Calculated properties

Within LDA, monoclinic Sc2Ge2Se5(010) in No. 8 (5.5 Å film) is found to have a theoretical minimum vertical band gap of 1.719 eV.
Within HISS, a (10-11) film of SiO2 (about 14 Å thick, with Se for the outermost O) is found to have a theoretical minimum vertical band gap of 3.024 eV.
monoclinic CoAlCl6 in No. 5 was studied in evGW0@r2SCAN, where its theoretical minimum vertical band gap equals 4.175 eV.
A sheet of orthorhombic GeS (1 layer) was studied in PBE0@PBE, where its theoretical minimum vertical band gap equals 3.117 eV. As measured, bulk GeS (Pnma) has a smallest direct gap of 1.6 eV (single crystal, room-temperature absorption).
Within HSE, Sc2InN3 in P4/nmm is found to have a theoretical minimum vertical band gap of 1.281 eV.
Within r²SCAN, rhombohedral Ca2AsI(11-20) in No. 166 (8.7 Å film) is found to have a theoretical minimum vertical band gap of 1.762 eV.
monoclinic ScBiO3(001) in No. 14 (15.0 Å film) was studied in r²SCAN, where its theoretical minimum vertical band gap equals 3.361 eV.
Within LDA, CsK2At3 in P-3m1 is found to have a theoretical minimum vertical band gap of 2.760 eV.
Within r2SCAN+D4, orthorhombic BiF3(100) in No. 62 (13.0 Å film) is found to have a theoretical minimum vertical band gap of 4.905 eV.
Within HSE, the (001) surface of TlO4Br in Pnma (3.8 Å film) is found to have a theoretical minimum vertical band gap of 5.290 eV.
Within HSE, tetragonal In3Al2Sb5(100) in No. 119 (4.5 Å film) is found to have a theoretical minimum vertical band gap of 1.574 eV.
orthorhombic B2NP in No. 26 was studied in HSE12, where its theoretical minimum vertical band gap equals 2.114 eV and its hole conductivity effective mass (directional harmonic mean) equals 0.322 m0.